Simulation summary

| Crystal | Space group | System | Functional | Calculated band gap Eg [eV] | lab value |
|---|---|---|---|---|---|
| LiSe | P-1 | - | r2SCAN | 0.98 | - |
| Li2HgPbO4 | I-42m | - | r²SCANh | 1.40 | - |
| BaAg2S2 | P-3m1 | - | r2SCAN | 1.38 | - |
| Ga4PAs2Sb | I-4 | -1% [110] uniaxial strain | r2SCAN | 0.82 | - |
| GaAl3P2Sb2 | P-4m2 | +1% uniaxial strain along [001] | DSH | 1.56 | - |
| Mn2FeAl | F-43m | - | r2SCAN | 0.00 | - |
| Cu2In4BiSbTe4 | C222 | - | r²SCAN+SOC | 0.00 | - |
| LuSbO4 | I41/a | on the lattice of LaSbO4 | HISS | 4.78 | - |
| LaRhSi3 | Fmm2 | - | TASK | 0.00 | LaRhSi3 (I4mm): band gap = 0 eV (a metal, no gap) |
| C40 CrSi2 | P6222 | +1.5% uniaxial strain along [11-20] | DD-r²SCANH | 0.79 | unstrained CrSi2 (P6222): band gap = 0.3 eV (300 K) |
| Hf4AgC2S | P-6m2 | - | HSE03 | 0.00 | - |
| Ti2TaGe3 | P2/m | - | LDA | 0.00 | - |
| MgZnO2 | P-3m1 | +1% strain along [0001], no Poisson relaxation | LDA (VWN) | 1.89 | MgZnO2 (alloy, P63mc): band gap = 4.5 eV (film) |
| GaAl3SeTe5 | Pm | - | HSE06 | 0.52 | - |
| Sr2CaIn3Bi6 | C2/m | applied [001]–[010] shear of +3% | HSE06 | 0.00 | - |
| Nb5Zn | P-62m | fixed Zr5Zn cell | r2SCAN | 0.00 | - |